DFT results

* ordered Zr<sub>0.5</sub>Ti<sub>2.5</sub>N<sub>4</sub> (Cmmm, #65): GFN1-xTB (tight binding) V/N 9.6 Å³/atom
* Lu3PdNi2 (P4/mmm), -1% biaxial strain in the (100) plane: r²SCAN V/N 18.1 Å³/atom
* Hf2GaC (R3m): HSE06 V/N 16.4 Å³/atom
* Ba<sub>2</sub>SnTiO<sub>6</sub> (barium tin titanium oxide) (Fm-3m, #225): LDA V/N 13.0 Å³/atom
* Kr (Fm-3m): MACE-MPA-0+D3(BJ) (machine-learned potential) V/N 48.9 Å³/atom
* BaCdBiF (barium cadmium bismuth fluoride) (P4/nmm, #129): SOGGA V/N 25.4 Å³/atom
* W<sub>3</sub>CrO<sub>12</sub> (tungsten chromium oxide) (Cm, #8), at 10 GPa: PBEsol V/N 12.9 Å³/atom
* Sc6SeTe8 (P3m1), +1% biaxial strain in the (0001) plane: r2SCAN+rVV10 V/N 29.9 Å³/atom
* ordered Cd<sub>0.5</sub>Hg<sub>0.25</sub>Zn<sub>0.25</sub>S (Pm, #6), -3% biaxial strain in the (001) plane: PBEsol V/N 22.8 Å³/atom
* PtAu (Pm-3m): LDA V/N 15.6 Å³/atom
* O6 Pd1 Sb2 Sr1 (R3, #146): PBEsol (remark: doubtful: two programs disagree under PBEsol) V/N 14.5 Å³/atom
* TaC (P-62m), -1% biaxial strain in the (10-10) plane: PBEsol V/N 11.9 Å³/atom [measured: unstrained TaC (Fm-3m): volume 11.04 Å³/atom (diffraction)]